Simulation summary

Crystal  Space group  System  Functional  Result  lab value
KTlBr₄  Pnna  -  a calculation of effective masses (r2SCAN on HSE06's structure, without spin-orbit coupling)  splitting between the spin-up and spin-down conduction band minima 0.00 eV; energy of the next band above the CBM at the same k-point, relative to the CBM 0.19 eV; closest approach in energy of the top valence band to the next lower band around the VBM 0.00 eV; hole effective mass in the lightest direction 4.65 m₀; highest hole effective mass in any crystal direction 16.05 m₀; absolute VBM offset between spin channels 0.00 eV  -
LaCu2Ga5  Immm  -  r2SCAN  r2SCAN London penetration depth λ_L in the clean limit, including any SOC correction 50 nm; clean-limit coherence length (r2SCAN, with any SOC correction) 1669 nm; electron–phonon coupling constant times mean square phonon energy (r2SCAN, including any spin–orbit correction) 83 meV²; Allen-Dynes logarithmic average frequency ω_ln (r2SCAN, any SOC correction included) 11.6 meV  -
SmCrB₄  Pbam  temperature: 300, mass of: Sm, mass: 24.0  Boltzmann equation in r2SCAN, with Sm's mass set to 24  mean relative phonon linewidth at room temperature (BTE, r2SCAN, one element's mass changed) 0.27 %; off-diagonal share of the phonon thermal conductivity at room temperature from r2SCAN Boltzmann transport with one atomic species assigned a different mass 0.72 %; 4-phonon to total scattering rate ratio τ_4ph⁻¹/τ_tot⁻¹ for heat-carrying modes with one element's mass rescaled (phonon BTE, r2SCAN, 300 K) 0.70 %; phonon MFP at 50% κ_L accumulation at room temperature from the r2SCAN BTE with the atomic mass of one element modified 161.2 nm  -
Nb₂Co₃Si Laves phase  -  -  PBEsol  resistivity of a square wire of width 8 nm at room temperature 96.3 uOhm cm  -
Cu2ZrSeS2  C2/m  -  DD-RSH-CAM with spin-orbit coupling  calculated minimum direct energy gap less the fundamental gap with the dielectric-dependent range-separated hybrid DD-RSH-CAM 0.28 eV  -
CsPd2Sb  Pmmn  -  Ziman's formula (on r2SCAN's electron-phonon coupling, with PBEsol's spin-orbit correction)  r2SCAN phonon-limited temperature coefficient of resistivity α at room temperature with any correction for spin-orbit coupling 0.344 % per K  -
MgZn₂S₃  Cmc2₁  temperature: 300, mass of: Mg, mass: 65.4  Boltzmann equation in the hybrid HSE06, with Mg's mass set to 65.4  HSE06 Boltzmann-transport mean phonon thermal conductivity at room temperature with mass substitution on one element 25.00 W m-1 K-1; κ_L along the highest-κ_L direction with one element's mass modified (BTE, HSE06, 300 K) 25.61 W m-1 K-1; lattice thermal conductivity along the least conductive direction at room temperature (BTE, HSE06, atomic mass of one element changed) 24.53 W m-1 K-1; κ_ph along the most conductive direction divided by κ_ph along the least conductive at room temperature (Peierls–Boltzmann equation, HSE06, one element's mass artificially changed) 1.04; average κ_L without isotope scattering at room temperature (HSE06 BTE, one element's mass modified) 26.67 W m-1 K-1; HSE06-BTE average phonon linewidth normalized by frequency at room temperature with mass substitution on one element 1.69 %  -
Ti₂SiN  P6₃/mmc  -  r2SCAN  magnetic moment per atom 0.00 Bohr magnetons per atom  -
Mg₆Rh₅Cu  Immm  -  r2SCAN  λ_ep⟨(ħω)²⟩ 67 meV²; Allen-Dynes logarithmic average frequency ω_ln (r2SCAN, any SOC correction included) 14.9 meV  -
Li4SnSe4  Pnma  -  r2SCAN+rVV10  total (electronic + ionic) dielectric constant 10.0  -
Hf₃GeO₈  I-42m  -  a photodiode's simulation (drift-diffusion, with HSE06's gap and AMSET on r2SCAN's bands)  photodiode quantum efficiency (QE) at 193 nm 0.00 %  -
BiInS2  Pmc21  -  r2SCAN+rVV10  volume per atom 25.4 Å^3/atom  -
wurtzite GaP  P63mc  -  HSE06  calculated smallest valence-to-conduction band separation at the same k-point 2.17 eV; calculated band gap with SOC 2.13 eV  GaP (P63mc): band gap 2.19 eV (nanostructure, film, 10 K, photoluminescence excitation)
cementite-type Pd₃P  -  -  r2SCAN  compression modulus 161 GPa  -
TaNb₃Te₈  P2/m  -  vdW-DF3-opt2  enthalpy of formation -0.40 eV/atom  -
Pb₂TeO₅  C2/c  -  r2SCAN with the gap of HSE06, with independent particles  extinction coefficient k of the film at 532 nm 0.00; refractive index n of the film at 532 nm 2.37  -